First-principles data

| Formula | Space group | Functional | Result | measured |
|---|---|---|---|---|
| BrCdHgS | #65 | optB86b-vdW | enthalpy of formation -0.27 eV per atom | - |
| rhombohedral AlLaO3 | - | revPBE | average volume per atom 11.4 Å^3/atom | volume = 10.85 Å³/atom (diffraction) |
| La2O2Te | #139 | r²SCAN+rVV10 | cohesive energy per atom 6.67 eV per atom | - |
| chalcopyrite CdGeAs2 | I-42d | BEEF-vdW | B0 49 GPa | bulk modulus = 69.9 GPa (from the measured elastic constants of Hailing et al. 1982) |